Calculated properties

| formula | space group | functional | bulk modulus K [GPa] | lab value |
|---|---|---|---|---|
| TaPt₇ | #187 | r²SCAN | 276 | - |
| PtGaTe3Cl | P-3m1 | r2SCAN+D4 | 29 | - |
| Nb₂₂Se₅S₆ | #12 | r2SCAN+rVV10 | 110 | - |
| Zr₂NiSi₄SbTe | #65 | r²SCAN | 104 | - |
| ZnNiSi₂O₆ | #15 | r2SCAN+U | 112 | - |
| romarchite (stannous oxide) | - | r2SCAN+rVV10 | 46 | bulk modulus 35 GPa (powder, energy-dispersive X-ray diffraction under pressure) |
| YV₃O₆ | #12 | r²SCAN | 145 | - |
| Y2CoSi | P63/mmc | r²SCAN | 55 | - |
| K2LiGdH6 | Fm-3m | r2SCAN+rVV10 | 22 | - |
| Nd6Mg3GeSe14 | P3 | r²SCAN | 49 | - |
| ThNH | #166 | r²SCAN | 114 | - |
| CsCuTiSeS2 | Cmc21 | r2SCAN+rVV10 | 33 | - |
| Na₇Bi₂Nb₅O₂₁ | #148 | r²SCAN | 81 | - |
| Sc₆As₅S | #12 | r²SCAN | 94 | - |
| Pt₃Tl₂ | #194 | r²SCAN | 92 | - |
| Sr₄O₃F₂ | #166 | r²SCAN | 84 | - |
| WMn4Ge4 | I4/m | r²SCAN | 42 | - |
| ScTi₃Ni₃Pt₉ | #123 | r²SCAN | 234 | - |
| Pb₂MgSe₃ | #164 | r2SCAN+rVV10 | 58 | - |
| ZnMo₂O₄ | #227 | r2SCAN+U | 169 | - |
| Y2NiN | Cmcm | r²SCAN | 114 | - |
| ZnTeO₄ | #13 | r²SCAN | 148 | - |
| Ag16Cd7Mn2Sn7Te24S6I2 | Cm | r2SCAN+rVV10 | 44 | - |
| Y₄Si₃ | #220 | r²SCAN | 73 | - |